Calculated properties

DFT-PBEsol predicts that NiRuSi4 (P4/mmm) has a density of 5.430 g/cm³, a mean distance to the nearest neighbour of 2.354 Å, a mean distance from Ni to its 8 nearest neighbours of 2.339 Å and a mean distance from Ru to its 8 nearest neighbours of 2.428 Å.
DFT-PBE gives the (110) facet of tetragonal SiS$_2$ (No. 122) (9.7 Å thin film) (remark: doubtful: it includes the strain energy of another functional's geometry) a surface energy of 0.59 J/m2.
GFN1-xTB (tight binding) predicts that SnGeSi$_{14}$ (No. 146) has a bulk modulus of 78 GPa.
DFT-PBE predicts that Ga$_2$InAlO$_6$ (No. 8) (remark: doubtful: the cell and its end members may not have kept one structure) has an energy of mixing from AlGaO3 and InGaO3 in the C2/m structure of 75.07 meV/atom.
In experiments on SiO2 (amorphous), the electron affinity is 0.9 eV (300 K, approximate). HSE06@PBE gives the (001) surface of alpha-cristobalite SiO2 (P43212) (5.2 Å film) an electron affinity of 3.68 eV.
PET-MAD-S 1.6 (machine-learned potential) gives Ta$_4$SeS (No. 99) a formation energy of -0.62 eV/atom.
DFT (LDA) gives the (11$\bar{2}$0) facet of Al$_2$InP$_3$ (No. 156) (8.0 Å thin film) (remark: doubtful: it includes the strain energy of another functional's geometry) a surface energy of 0.93 J/m2.
In the lab, GaS (P63/mmc) shows a volume of 21.57 Å³/atom (diffraction). PBE+D4 predicts that β-GaS has a volume of 21.3 Å³/atom.
DFT-PBEsol gives a Ta-for-Mo substitution (TaMo) in double perovskite MoZnSr$_2$O$_6$ (No. 87) (1 out of 4) a substitution energy of -1.21 eV.
DFT (LDA) gives Co$_3$PtPd$_2$O$_6$ (No. 12) a lattice constant a of 14.18 Å, a lattice constant b of 2.779 Å, a lattice constant c of 6.662 Å, a density of 9.625 g/cm³, a mean distance to the nearest neighbour of 1.890 Å and a β of the conventional cell of 116.5 °.
RPBE predicts that CSi$_3$ (No. 11) (remark: doubtful: it includes the strain energy of another functional's geometry) has a formation energy of 0.65 eV/atom.
r2SCAN+D3(BJ) predicts that a sheet of WMoS2Se2 (Cm) (3 layers) has a cleavage energy of 0.52 J/m2.
PET-MAD-S 1.6 (machine-learned potential) predicts that Cu$_2$BaPAs (No. 107) has a shear modulus (Hill average) of 29.43 GPa, a Young's modulus (Hill average) of 76.66 GPa, an elastic constant C11 of 130.0 GPa, an elastic constant C12 of 28.02 GPa, an elastic constant C13 of 53.01 GPa and an elastic constant C33 of 69.26 GPa.
DFT-PBEsol predicts that the (110) facet of zinc-blende CdSe (8.6 Å thin film) has a mean distance to the nearest neighbour of 2.582 Å, a distance between the film's outermost nuclei of 6.878 Å and a shortest distance between two atoms of 2.575 Å.
PET-OMat-S (machine-learned potential) gives a neutral Ge-site vacancy (VGe) (site 1 of 3) in Ge$_3$Si$_3$N$_8$ (No. 6) (28-atom supercell, referenced to the pure elements) a formation energy of 8.83 eV.
MACE-MPA-0 (machine-learned potential) predicts that the (010) facet of MoW (No. 65) (11.2 Å thin film) has a surface energy of 3.04 J/m2.
PBE+D3(BJ) gives a two-dimensional crystal of Sb$_4$Se$_3$Te$_3$ (No. 6) (1 monolayer) (remark: doubtful) an ionization energy of 4.50 eV.
DFT-PBEsol predicts that neutral antisite Au on the Pt sublattice (AuPt) in AuPt (No. 166) (32-atom supercell, Au-rich conditions) has a formation energy of 0.08 eV.
rev-vdW-DF2 gives CrBiS$_2$Br$_2$ (No. 25) a volume of 26.7 Å³/atom.
DFT-PBEsol predicts that SnZn$_2$GeN$_4$ (No. 7) has a hole mass (harmonic mean over directions) of 0.321 m_e.
DFT (r2SCAN) gives a neutral Mo-site vacancy (VMo) (site 3 of 4) in Mo$_2$TiSiC$_4$ (No. 156) (48-atom supercell) a mean outward shift of the defect site's first shell of neighbours of 0.245 Å and a largest shift of a host atom of 0.310 Å.
DFT (LDA) gives neutral O at an interstitial site ($\mathrm{O_{i}}$) in ZnTe (32-atom supercell, referenced to the pure elements) (remark: doubtful: it includes the strain energy of another functional's geometry) a formation energy of -1.00 eV.
r2SCAN+rVV10 predicts that a two-dimensional crystal of HfSSe (No. 11) (1 monolayer) has an ionization energy of 6.12 eV.
DFT (r2SCAN) gives Sn$_2$Si$_3$C$_4$Ge (No. 156) a density of states within about 0.2 eV of the Fermi level of 0.096 states/eV per atom.
DFT-PBEsol predicts that a neutral In-site vacancy (VIn) (site 2 of 3) in AlIn$_3$O$_6$ (No. 146) (40-atom supercell, referenced to the pure elements) (remark: doubtful: it includes the strain energy of another functional's geometry) has a formation energy of 8.00 eV.
DFT-PBEsol predicts that Fe$_8$W$_3$Ti (No. 156) (remark: doubtful: it includes the strain energy of another functional's geometry) has a formation energy of -0.05 eV/atom.
r2SCAN+SOC gives a Sn-for-Ga substitution (SnGa) in GaIn$_3$SbP$_3$ (No. 160) (1 out of 4) (remark: doubtful: it includes the strain energy of another functional's geometry) a substitution energy of 1.25 eV.
vdW-DF-cx predicts that a Ge-for-P substitution (GeP) (site 2 of 2) in Na$_3$BP$_2$ (No. 14) (1 out of 8) has a computed widest gap near the Fermi level of 1.424 eV and a computed gap between filled and empty levels of 0.000 eV.
AM05 predicts that the (11$\bar{2}$0) facet of Al$_2$O$_3$ (No. 160) (9.0 Å thin film) has an ionization energy of 6.71 eV.
DFT-PBEsol predicts that the (110) facet of NiCoW$_2$ (No. 47) (8.6 Å thin film) has a surface energy of 2.99 J/m2.
DFT-PBEsol gives the (010) facet of AlGaN$_2$ (No. 26) (16.3 Å thin film) a surface energy of 1.83 J/m2.
PET-OMat-S (machine-learned potential) gives GeSi$_3$C$_4$ (No. 8) a formation energy of 0.43 eV/atom.